Simulation summary

SevenNet-l3i5 (machine-learned potential) run on Chevrel phase PuMo6Se8, neutral vacancy on the Se sublattice (3-fold site), 30-atom cell, from the pure elements finished: defect formation enthalpy ΔH_f = 2.20 eV
r2SCAN run on Ga2Al2AsSb3 (C2, monoclinic), Si on the As site, 1 in 4 finished: theoretical largest gap near E_F = 0.882 eV, theoretical ε(lowest unoccupied) − ε(highest occupied) = 0.000 eV
r2SCAN+SOC run on Ta7NbC8 (R-3m) (remark: doubtful: it includes the strain energy of another functional's geometry) finished: formation enthalpy = -0.73 eV atom⁻¹
r2SCAN run on V2CS (R-3m, rhombohedral), neutral vacancy on the C sublattice, 28-atom cell, from the pure elements finished: defect formation enthalpy ΔH_f = 2.17 eV
r2SCAN run on Sc2AsSb (R-3m, rhombohedral), (11-20) surface plane, 3.9 Å film finished: electron affinity (EA) = 3.99 eV
LDA run on manganese gallium sulfide (MnGa2S4) (R3m, rhombohedral), freestanding sheet, 1 layer finished: total magnetic moment per atom = 0.57 μB per atom
r2SCAN+D3(BJ) run on beta-SeO2 (Pmc21), H substituting for O (site 3 of 3), 1 in 16 finished: M_tot per cell = 1 μB, largest local spin magnetic moment μ_spin = 0.204 μB
PBEsol run on Sc5In3N8 (R3m), Ti substituting for In (site 1 of 3), 1 in 9 finished: theoretical largest gap near E_F = 0.553 eV, theoretical ε(lowest unoccupied) − ε(highest occupied) = 0.000 eV
r2SCAN run on CaPt3Al2 (P6/mmm), Sc substituting for Ca, 16.7% Sc finished: density of states N(E) averaged over approximately E_F ± 0.4 eV = 0.298 states/eV per atom
HSE06 run on BaSr2S3 (Immm, orthorhombic), F on the S site (site 1 of 2), 1 in 15 finished: ΔE_sub = -0.45 eV
PBEsol run on Zr2N2O (C2/m, monoclinic), (100) surface plane, 15.6 Å film finished: theoretical band gap E_g = 1.07 eV
r2SCAN run on Ba2AgO6I (R-3, rhombohedral), Br on the I site, 1 in 4 finished: a-axis lattice constant = 5.981 Å, c-axis lattice parameter = 14.47 Å, relative change in volume per atom = -1.888 %
r2SCAN run on orthorhombic AgCNS (Pnnm, orthorhombic), Pb on the Ag site, 1 in 8 finished: theoretical largest gap near E_F = 1.874 eV, theoretical ε(lowest unoccupied) − ε(highest occupied) = 0.656 eV; vs measured: AgCNS (C2/c): band gap = 3.4 eV (powder, nanostructure, diffuse reflectance)
rVV10 run on WMoSe2Te2 (Cm, monoclinic), freestanding sheet, 3 layers finished: m_h* (harmonic average over directions) = 2.060 m₀
PBEsol run on Ti2PtNi2 (P4/mbm, tetragonal), (100) surface plane, 10.1 Å film finished: work function = 3.99 eV
HSE06 run on InAlP2 (I-42d), (110) surface, 8.0 Å film finished: E_vac − E_VBM = 6.02 eV
HSE06 run on Na2CdSiSe4 (I-4, tetragonal), (100) surface plane, 13.4 Å film finished: theoretical band gap E_g = 2.93 eV
r2SCAN+SOC run on Y6InTe5 (C2/m), neutral Te vacancy (site 1 of 3), 36-atom cell, from the pure elements (remark: doubtful: it includes the strain energy of another functional's geometry) finished: defect formation enthalpy ΔH_f = 4.05 eV
rVV10 run on SnSCNF (Pnma, orthorhombic), neutral vacancy on the Sn sublattice, 40-atom cell finished: theoretical largest gap near E_F = 2.239 eV, theoretical ε(lowest unoccupied) − ε(highest occupied) = 0.071 eV
r2SCAN run on CaMg2P2O8 (P-3, trigonal), (10-11) surface plane, 11.5 Å film finished: E_vac − E_VBM = 6.91 eV
r2SCAN run on Mn2Ga2Si (P-3m1, trigonal) finished: formation enthalpy = -0.15 eV atom⁻¹
HSE06 run on CrB-type ScSi (Cmcm), Hf substituting for Sc, 1 in 14 finished: density of states N(E) averaged over approximately E_F ± 0.4 eV = 0.368 states/eV per atom
r2SCAN run on Cr8Co (C2/m, monoclinic) finished: total magnetic moment per atom = 0.36 μB per atom
MACE-MPA-0 (machine-learned potential) run on Y4In3GaAl8 (I4/mmm, tetragonal) finished: B_0 = 64 GPa